We ran PET-OMat-S (machine-learned potential) on rhombohedral Zn3Hg2Be2Te7 [R3m] (remark: without LO-TO splitting) and found that its top optical phonon is 459 cm-1.

We ran PBEsol on cubic CsCdCl3 [Pm-3m] (+3% biaxial strain in the (001) plane) (remark: without LO-TO splitting) and found that its top optical phonon is 259 cm-1.

When monoclinic Ga3InP2Sb2 [Pm] is calculated with HSE06 (remark: without LO-TO splitting), the top optical phonon is 338 cm-1.

We ran LDA on cubic AlLa3S [Pm-3m] (constrained to the La3ScS lattice) (remark: without LO-TO splitting) and found that its top optical phonon is 364 cm-1.

When monoclinic Al2CdBa2O6 [C2/m] is calculated with r2SCAN (remark: without LO-TO splitting), the top optical phonon is 924 cm-1.

We ran PBEsol on rhombohedral GeSb3 [R-3m] (remark: without LO-TO splitting) and found that its top optical phonon is 149 cm-1.

When hexagonal CaBaOS [P63mc] is calculated with SevenNet-0 (machine-learned potential) (remark: without LO-TO splitting), the top optical phonon is 541 cm-1.

When Al2In2PAsSb2 [Cm] (-1.5% uniaxial strain along [100]) is calculated with HSE06 (remark: without LO-TO splitting), the top optical phonon is 363 cm-1.

When L12 Ni3V [Pm-3m] is calculated with PBEsol (remark: without LO-TO splitting), the top optical phonon is 278 cm-1.

We ran r2SCAN on Cu2InMnSe4 [I-42m] (remark: without LO-TO splitting) and found that its top optical phonon is 244 cm-1.

When gallium antimonide (shear strain of +2.25% between the [110] and [001] directions) is calculated with r2SCAN (remark: without LO-TO splitting), the top optical phonon is 226 cm-1. Experimentally, GaSb (F-43m) has a highest zone-centre phonon of 226 cm⁻¹ (by Raman scattering, on a bulk sample).

We ran PBEsol on damiaoite (In2Pt) ((111) biaxial strain, ε = +2.4%) (remark: without LO-TO splitting) and found that its top optical phonon is 140 cm-1.